Computed values

formula, symmetry, system, method, volume per atom [A^3/atom], lab value
Nb2O5, Pmmn, -, DFT (PBEsol), 14, Nb2O5 (C2/c): volume 11.91 Å³/atom (diffraction)
GeScSbTe₄, #160, +0.8% biaxial strain parallel to (0001), rev-vdW-DF2, 30, -
ZrTiSe₂Te₂, #10, -2.4% biaxial strain parallel to (001), DFT-LDA, 24, -
Na₂NiCoAs₂, #115, -, PET-OMat-S (machine-learned potential), 18, -
In₅Ga₂P₄As₃, #160, +1% biaxial strain parallel to (112̄0), PET-OMat-S (machine-learned potential), 27, -
MnP-type PdGe, Pnma, +1% uniaxial strain along [100], DFT (PBE), 17, unstrained PdGe (Pnma): volume 15.75 Å³/atom (diffraction)
ordered GaAs₀.₅Sb₀.₅, #25, -, DFT (PBE), 27, -
InGa5Al2P8, Cm, -, DFT (PBEsol), 21, -
Sc₂GeSiO₇, #8, -, vdW-DF-cx, 12, -
ordered Sn₀.₅Ge₀.₁₂₅Si₀.₃₇₅, #25, -2.4% biaxial strain parallel to (010), DFT (PBEsol), 26, -
Mo₃ReS₈, #187, -, PBE+D3(BJ), 17, -
ordered Ge₀.₁₂₅Si₀.₈₇₅, #12, -0.75% biaxial strain parallel to (010), Tersoff (force field), 20, -
iridium, -, pressurized to 5 GPa, GFN1-xTB (tight binding), 15, Ir (Fm-3m) at ambient pressure: volume 14.15 Å³/atom (diffraction)
Zr2TaNbSi4, P2/m, -2% biaxial strain in the (100) plane, DFT (PBEsol), 18, -
CaSrCrBiSe₆, #216, -, SevenNet-l3i5 (machine-learned potential), 28, -
ordered In₀.₅Al₀.₅P, #115, -, DFT (PBEsol), 23, -